Calculated properties

compound, space group, system, lab value, method, remark, result
Ba₂MgBi₂, Cmc2₁, "(110) slab, 9.6 Å thin film", -, r2SCAN+SOC, doubtful: it includes the strain energy of another functional's geometry, surface energy 0.65 J/m2
Cs₆KNaS₄, I4̄2m, -, -, GGA-PBEsol, -, harmonic mean of the directional hole effective masses 1.958 m0; highest Γ-point phonon frequency of the simulation cell 180.0 cm-1
Mn₂FeCo₇, P1, -, -, BEEF-vdW, -, net magnetization 1.99 Bohr magnetons per atom
GaBNP, Pmc2₁, -, -, HSE, -, calculated largest eigenvalue gap in the neighborhood of the Fermi level 1.353 eV; calculated highest occupied to lowest unoccupied eigenvalue gap 1.353 eV
Sc₂Rh₄Pt₂B, I4/mmm, "(101) slab, 9.2 Å thin film", -, SevenNet-0 (machine-learned potential), -, surface energy 1.36 J/m2
ScCuSnS₃, P2₁/m, -, -, vdW-DF2, -, calculated largest eigenvalue gap in the neighborhood of the Fermi level 0.946 eV; calculated highest occupied to lowest unoccupied eigenvalue gap 0.946 eV
2H-Si, -, "(101̄1) slab, 13.2 Å thick hydrogen-passivated film", "bulk Si (4-layer polytype, P63/mmc): band gap = 1.2 eV (optical transmission)", TASK, -, calculated electronic band gap 1.19 eV
TaNi₅, C2/m, "(100) slab, 15.2 Å thin film", -, HSE12s, -, work function 4.45 eV
ZrGa₂Al, I4̄m2, "neutral Zr on the Al site (ZrAl), 36-atom cell, μi = μi(pure element)", -, r2SCAN+SOC, -, E_f 0.97 eV
LuBiO₄, I4₁/a, -, -, r²SCAN, doubtful, harmonic mean of the directional hole effective masses 1.604 m0
ErNi₂Ge₂, I4/mmm, "(100) slab, 4.0 Å thin film", -, GGA-PBEsol, -, work function 4.23 eV
Ti₃GaCN, P3̄m1, -, -, DFT-LDA, -, DOS within ~0.4 eV of EF 0.409 states/eV per atom
CoPtNi₂, I4/mmm, "(100) slab, 9.0 Å thin film", -, GGA-PBEsol, -, DOS within ~0.2 eV of EF 1.371 states/eV per atom; spin polarisation in the vicinity of the Fermi level -73.80 %; maximum site-projected spin moment 1.978 Bohr magnetons
W4Mo4Cr, Fmmm, "(110) surface, 8.0 Å film", -, HSE12s, -, calculated electronic band gap 0.00 eV
LaOH, F4̄3m, "N substitutional on O (NO), 1/8 substitution", -, r²SCAN, -, lattice parameter along the a axis 5.682 Å; mean distance between the dopant and its 4 nearest neighbours 2.474 Å; relative change in volume per atom 0.474 %
Au₃Ag₂, I4/mmm, "neutral interstitial Ag (Agᵢ), 25-atom cell, Ag-rich growth conditions", -, PET-OMat-S (machine-learned potential), -, E_f 3.33 eV
TiGeO₄, Pmc2₁, "Se substitutional on O (SeO) (next to 2 Ge and 1 Ti), 1/16 substitution", -, HSE, -, calculated largest eigenvalue gap in the neighborhood of the Fermi level 3.737 eV; calculated highest occupied to lowest unoccupied eigenvalue gap 3.737 eV
Sc₆ZnBi₂, P6̄2m, -, -, GGA-PBEsol, -, elastic tensor component C33 100.3 GPa; elastic tensor component C44 51.35 GPa; Hill-averaged Poisson ratio 0.247; polycrystalline longitudinal sound velocity 4.614 km/s; transverse sound velocity vt of the polycrystalline aggregate 2.674 km/s; Debye temperature from elastic wave velocities 311.9 K
TiCu3Zn4, P4/mmm, "neutral Zn vacancy, 32-atom cell", -, HSE, -, DOS within ~0.4 eV of EF 0.406 states/eV per atom
TiCu₃Al₂, P6₃/mmc, -, -, PET-OMAD-S (machine-learned potential), -, average volume per atom 13.3 Å^3/atom
Hf₂ZrN₂O₃, Amm2, -, -, MACE-MPA-0+D3(BJ) (machine-learned potential), -, compression modulus 183 GPa
Rb₄NiO₄, C2/m, -, -, r²SCAN, -, "lattice parameter along the a axis 9.433 Å; b-axis length 6.422 Å; cell parameter along the c axis 6.142 Å; D_calc 4.307 g cm⁻³; average nearest-neighbor distance 2.246 Å; ∠(a, c) of the conventional cell 105.7 °"
LiRuO₃, R3̄c, -, -, r²SCAN, -, ΔEf -1.40 eV/atom
BaAl₂S₄, P4/nbm, "(100) slab, 11.5 Å thin film", -, HISS+SOC, -, ionization potential (IP) 7.28 eV